Simulation summary

As measured, HfTiO4 (orthorhombic alpha-PbO2 type, disordered, Pbcn) has a formation enthalpy of -2034 kJ/mol (powder, 298 K, oxide-melt solution calorimetry with tabulated oxide enthalpies). Within SCAN, ordered Hf₀.₅Ti₀.₅O₂ (I4₁/a, #88) (remark: doubtful: it includes the strain energy of another functional's geometry) is found to have an enthalpy of formation of -3.64 eV/atom. A (100) slab of K₂HgO₂ (I4/mmm, #139) (slab thickness = 7.8 Å) was studied in HSE06@PBE, where its electron affinity χ equals 1.35 eV. Within PBE, the (110) surface of LiGe (I41/a) (3.5 Å film) is found to have a surface formation energy of 0.53 J/m². Within PBEsol, the neutral point defect Vac_Ba (site 2 of 2) in Ba₃ZrTi₂O₉ (P3̄m1, #164) (30-atom supercell) is found to have a mean outward displacement of first-shell atoms from the defect site of 0.026 Å and a largest atomic shift in the host crystal of 0.157 Å. Within r²SCAN+D3(BJ), the point defect Ga_Sn in NbSnS₄ (P3̄m1, #164) (1 of 4 replaced) is found to have a density of states within about 0.4 eV of the Fermi energy of 0.438 states/eV per atom. Within PBE, a (010) slab of Ge₂SiN₄ (P2₁/m, #11) (slab thickness = 7.6 Å) (remark: doubtful: it includes the strain energy of another functional's geometry) is found to have a surface formation energy of 2.16 J/m². A (100) slab of PtNiSi₂ (Pmn2₁, #31) (slab thickness = 3.5 Å) was studied in r2SCAN, where its electron work function equals 4.74 eV. Within mBJ, ordered Sn₀.₅Si₀.₅O₂ (P2₁, #4) (remark: doubtful) is found to have a hole conductivity effective mass (directional harmonic mean) of 7.779 m0. Within RPBE, a (112̄0) slab of Mg₂AsCl (R3m, #160) (slab thickness = 8.7 Å) is found to have an ionization energy of 5.22 eV. In experiments on GaSe (P-6m2), the ionisation energy is 5.4 eV (ultraviolet photoemission in ultrahigh vacuum). Within PBE+D3, a 2D sheet of β-GaSe (P6₃/mmc, #194) (1-layer slab) is found to have an ionization energy of 5.80 eV. A (010) slab of Cd₃SeTe₂ (Imm2, #44) (slab thickness = 6.9 Å) was studied in PBE, where its average distance from each atom to its closest neighbor equals 2.718 Å, its distance between the top and bottom atomic planes of the slab equals 4.935 Å and its smallest interatomic separation equals 2.654 Å. Within LDA, ordered GaTe₀.₅Se₀.₅ (Cm, #8) is found to have an electron effective mass m* of 0.17 m0. A (112̄0) slab of Nb₂C (P3̄m1, #164) (slab thickness = 12.5 Å) was studied in PBE, where its electron work function equals 3.39 eV. Within SevenNet-0 (machine-learned potential), Hf₂Ti₂NbC₄N (Imm2, #44) is found to have an enthalpy of formation of -1.05 eV/atom. Within r2SCAN, a (100) slab of CaPd₂As₂ (I4/mmm, #139) (slab thickness = 8.6 Å) is found to have a surface formation energy of 0.88 J/m². In the lab, the (110) surface of ZnTe (F-43m) shows a surface energy of 0.56 J/m² ((110) face, fracture energy, fracture experiments). The (110) surface of ZnTe (F-43m) (6.4 Å film) was studied in PW91 (remark: doubtful: it includes the strain energy of another functional's geometry), where its surface formation energy equals 0.27 J/m².